DFT results

The (11-20) surface of Lu2O2Se [P-3m1] (7.4 Å film) was studied in PBEsol+D3, where its theoretical smallest direct gap equals 2.005 eV.
A Pb substitutional on Si (site 1 of 2) in trigonal Ti2SiMoC4 [P3m1, no. 156] (1 in 6) was studied in DFT-PBEsol, where its substitution energy equals 2.27 eV.
Within BEEF-vdW, tetragonal VNbZrCaO8 [I-4m2, no. 119] is found to have a formation energy of -2.94 eV/atom.
An Ir substitutional on Ta in fergusonite yttrium orthotantalate [C2/c, no. 15] (1 in 4) was studied in DD-r2SCANH, where its theoretical widest gap near the Fermi level equals 2.528 eV, its theoretical gap between filled and empty levels equals 2.528 eV, its net spin moment of the cell equals 2 μB and its largest spin moment on one atom equals 0.969 μB. In the lab, undoped YTaO4 (C2/c) shows a band gap of 5.0 eV (transmittance).
Within DFT-PBEsol, a (110) film of RuV (about 8 Å thick, with Fe for the outermost Ru) (remark: doubtful) is found to have a work function of 4.45 eV.
Ag3CuCl4 [I-42m] was studied in DFT-HSE06, where its theoretical widest gap near the Fermi level equals 2.184 eV and its theoretical gap between filled and empty levels equals 2.184 eV.
A Mg substitutional on Zn (site 2 of 2) in hexagonal ZnCa [P6_3/mmc, no. 194] (1 in 16) was studied in DFT-HSE06, where its density of states within about 0.4 eV of the Fermi level equals 0.631 states/eV per atom.
A (100)-oriented surface of orthorhombic SnPtS [Pca2_1, no. 29] (15.3 Å film) was studied in DFT-PBEsol, where its electron affinity equals 4.66 eV.